Computed values

gamma′-NbCo3; WC; atomic volume 11.6 Å3/atom
KNaBa2Br6 (space group R3), +1.5% biaxial strain in the (0001) plane; r2SCAN+SOC; calculated band gap 4.93 eV
TiMoCu2 (space group Imm2), on the lattice of TiMoAl2; vdW-DF-cx; electronic density of states near the Fermi level (within about 0.2 eV) 1.257 states/eV per atom; mean Fermi speed 1.721 10⁵ m/s
Hg2Zn3S2Te3 (space group R3m), +4.5% shear strain between [1-100] and [11-20]; PET-OMAD-S (machine-learned potential) (remark: without LO-TO splitting); highest phonon wavenumber at q = 0 (without LO–TO splitting) 306 cm-1
tetragonal yttrium dicarbide (space group I4/mmm), +1% uniaxial strain along [110]; r²SCAN; electronic density of states near the Fermi level (within about 0.2 eV) 0.247 states/eV per atom; mean Fermi speed 9.503 10⁵ m/s; ΔE vs. the undeformed cell 0.886 meV/atom; uniaxial tensile stress (negative in compression) 1.991 GPa
SrLaZr2O6 (space group I-42m); r2SCAN+rVV10; E_form -3.57 eV/atom
TiNbAl (space group Imm2); r²SCAN; electron-phonon coupling strength λ 0.756; average distance an electron travels between collisions at 300 K 2.121 nm
Zn2Sc2Zr (space group I4/mmm); TM; atomic volume 19.4 Å3/atom
ScNbC2 (space group R-3m); DFT-LDA; electronic density of states near the Fermi level (within about 0.2 eV) 0.160 states/eV per atom; mean Fermi speed 5.303 10⁵ m/s
Ba6MoWO12 (space group R-3); GGA-PBEsol; one-third of the trace of the high-frequency dielectric tensor 4.329; static refractive index n(0) averaged over directions 2.081; birefringence Δn (ne − no) -0.067
Na4Br2IClF4 (space group Amm2); r²SCAN; electron band mass 2.50 m_e
Na2TiTeO6 (space group Fm-3m); DD-r2SCANH; strong optical absorption onset E_onset at 10 μm⁻¹ 5.137 eV; R(589 nm) 10.69 %; 589 nm refractive index 1.971; extinction coefficient κ (λ = 589 nm) 0.000; 193 nm refractive index 1.728; extinction coefficient κ (λ = 193 nm) 1.780
Mo3Ir (space group Pm-3n); r²SCAN; νH 0.326; speed of sound (longitudinal, polycrystalline) 5.952 km s⁻¹; transverse acoustic velocity vT in polycrystalline form 3.023 km s⁻¹; Debye temperature from elastic constants 405.6 K [experiment: Debye temperature 452 K (calorimetric, specific heat)]
GaBP2 (space group Cm); r2SCAN+D3(BJ); electron band mass 0.37 m_e
InGaSb2 (space group P3m1); r²SCAN (remark: without LO-TO splitting); highest phonon wavenumber at q = 0 (without LO–TO splitting) 212 cm-1
SrIr2As2 (space group I4/mmm), on the lattice of SrNi2As2; AM05 (remark: doubtful: it relaxed to a cell whose proportions differ from the given one's by over 8%); electronic density of states near the Fermi level (within about 0.2 eV) 0.760 states/eV per atom
SrPbFeBiO6 (space group F-43m), on the lattice of SrPbFeNbO6; r²SCAN; frequency of the lowest Γ-point optical mode (negative values denote imaginary frequencies) -180.7 cm-1
Nb2ZrTiS4Se4 (space group C2/m); HSE06+D3(BJ); electronic density of states near the Fermi level (within about 0.4 eV) 0.345 states/eV per atom
InGaSe2 (space group P3m1), at 1 GPa; r2SCAN+D4; atomic volume 26.2 Å3/atom
MgCd3Sn2O8 (space group R-3m); PET-OMat-S+D3(BJ) (machine-learned potential); C44 37.90 GPa; νH 0.363; speed of sound (longitudinal, polycrystalline) 5.379 km s⁻¹; transverse acoustic velocity vT in polycrystalline form 2.493 km s⁻¹; Debye temperature from elastic constants 350.9 K
AuAg (space group P-3m1); HSE; calculated band gap 0.00 eV
RuRh2Zn (space group Cmmm); HSE; electronic density of states near the Fermi level (within about 0.2 eV) 0.634 states/eV per atom; mean Fermi speed 5.439 10⁵ m/s
Fe2IrAl3 (space group P4/mmm); DFT-LDA; electronic density of states near the Fermi level (within about 0.4 eV) 0.803 states/eV per atom; spin polarization around the Fermi energy -37.83 %; maximum local spin moment 0.537 μB
isokite (CaMgPO4F); r²SCAN; frequency of the lowest Γ-point optical mode (negative values denote imaginary frequencies) 36.88 cm-1; one-third of the trace of the high-frequency dielectric tensor 2.623; static refractive index n(0) averaged over directions 1.619 [experiment: refractive index 1.594 (isokite, at 589 nm, monoclinic)]